Y2O2Se (P-3m1) / r²SCAN / r2SCAN Boltzmann-transport lattice thermal conductivity κ$_l$ along the best-conducting direction at 300 K 15.75 W m⁻¹ K⁻¹
Ga$_3$O$_3$N (R$\bar{3}$m) / r²SCAN / E$_f$ -1.61 eV/atom
Y$_{12}$Cu$_5$Bi (Immm) / r²SCAN / net magnetic moment μ 0.00 μB/atom
PrNHCl (P6$_3$mc) / BSE on r²SCAN / N K-edge linear dichroism 2.30 Mb / energy of the first N K-edge peak below the conduction band minimum (BSE) 1.2 eV
Ca3GdTe4 (R-3m), (01-15) surface / r²SCAN / γ$_{surf}$ 0.53 J m-2
Ca$_3$Al$_2$O$_6$ (P2$_1$) / r²SCANh / atomic volume 13.6 Å³ per atom [experimental value: Ca3Al2O6 (Pm-3m): volume 13.43 Å³/atom (diffraction)]
Ba3MgNb2O9 (P-3m1) / r²SCANh / high-frequency dielectric constant ε$_∞$ 4.29 / lowest Γ-point optical vibrational wavenumber 101 cm⁻¹ / max. Gamma-point phonon frequency (incl. LO/TO splitting) 805 cm⁻¹
CaScO(BO$_3$) (Pnma) / r²SCAN / theoretical minimum direct band gap 4.83 eV
YTi2Fe9 (P4/mbm) / r²SCAN / E$_f$ -0.12 eV/atom
KNaNb$_2$O$_6$ (Pm) / r²SCAN, at 0 K, by one route / P$_s$ 49.6 μC/cm² [experimental value: Na0.5K0.5NbO3 (alloy, perovskite, Amm2): spontaneous polarisation 21 μC/cm² (298 K, saturated polarization at 80 kV/cm, c-axis textured film on Pt80Ir20, P-E hysteresis loop)]
MnMoN$_2$ (Pbcm) / r²SCAN / density ρ 7.39 g/cm³ / decomposition energy (negative if stable) 11 meV per atom / cohesive energy (E$_{coh}$) 5.24 eV/atom
InHf3N2 (P63/mmc) / G0W0 from r²SCAN / excited-electron lifetime at 2 eV from one-shot GW 9.0 fs / inelastic mean free path of electrons at 2 eV from one-shot GW 4.4 nm / inelastic mean free path of electrons at 5 eV from one-shot GW 0.7 nm / quasihole lifetime at 2 eV from one-shot GW 4.6 fs / inelastic mean free path (IMFP) of 2 eV holes from G₀W₀ 2.2 nm
SrHf$_3$N$_4$ (P6$_3$/mmc) / r²SCAN / atomic volume 12.8 Å³ per atom
In$_3$Te$_2$ (P$\bar{3}$m1) / r²SCAN, with independent particles / k (film, λ = 248 nm) 2.06 / thin-film refractive index (n) at λ = 248 nm 0.98
AlB2-type ScB$_2$ (P6/mmm) / r²SCAN / inverse absorption coefficient α⁻¹ at 30.4 nm from time-dependent density functional theory 7.2 nm / inverse absorption coefficient α⁻¹ at 58.4 nm from time-dependent density functional theory 12.5 nm / R(30.4 nm) from TDDFT 3.73 % / R(58.4 nm) from TDDFT 19.6 %
Ti$_5$Si (R32) / r²SCAN / atomic volume 16.2 Å³ per atom